DFT results

According to PET-OMAD-S (machine-learned potential), Ba2CaB2O6 [C2/m] (-1% biaxial strain in the (001) plane) has a V/N of 13.5 A^3/atom. Measurements on unstrained Ba2CaB2O6 (C2/m) find a volume of 13.76 Å³/atom (diffraction). At the LDA+SOC level, MoSnTe$_4$ [P$\bar{6}$m2] shows a density of states within about 0.2 eV of the Fermi energy of 0.386 states/eV per atom. According to r2SCAN, Au$_2$AgGe [Amm2] has a V/N of 17.7 A^3/atom. At the GFN1-xTB (tight binding) level, ordered CuCl$_{0.5}$I$_{0.5}$ [R$\bar{3}$m] (remark: without LO-TO splitting) shows a highest phonon wavenumber at q = 0 (without LO–TO splitting) of 192 cm⁻¹. At the PBEsol level, MgZn$_3$S$_2$Se$_2$ [P3m1] shows an a of 3.924 Å, a cell length c of 12.97 Å, a volumetric mass density of 4.249 g cm⁻³, a mean distance to the closest neighbouring atom of 2.391 Å, a minimum first-shell coordination distance d$_{min}$ of S of 2.328 Å and a distance from sulfur to the furthest atom in its first coordination sphere of 2.451 Å. According to PET-OMat-S (machine-learned potential), TaGe2 [P6222] (remark: without LO-TO splitting) has a highest phonon wavenumber at q = 0 (without LO–TO splitting) of 238 cm⁻¹. According to HSE06@PBE, spinel MgRh$_2$O$_4$ (under biaxial strain of +2% in the (111) plane) has a calculated energy gap of 2.91 eV. At the HSE06+D3(BJ)-ATM level, Y2InN3 [P-3m1] (at 10 GPa) shows a calculated direct band gap of 3.025 eV. At the PBEsol level, TaNbP2 [Imm2] (+1% uniaxial strain along [010], other dimensions held) shows a mean distance to the closest neighbouring atom of 2.521 Å, a minimum first-shell coordination distance d$_{min}$ of P of 2.518 Å and a distance from phosphorus to the furthest atom in its first coordination sphere of 2.533 Å. At the GFN1-xTB (tight binding) level, SnSi$_2$ [P$\bar{3}$m1] (using the GeSi$_2$ cell parameters) shows an elastic modulus C$_{44}$ of 13.67 GPa. According to PW91, TiIrRu$_2$Si$_4$ [Pm] has a V/N of 14.0 A^3/atom. According to PBEsol, HfTaN$_2$ [P$\bar{6}$m2] (at 8 GPa) has a lowest zone-center optical phonon frequency (negative if imaginary) of 125.5 cm⁻¹.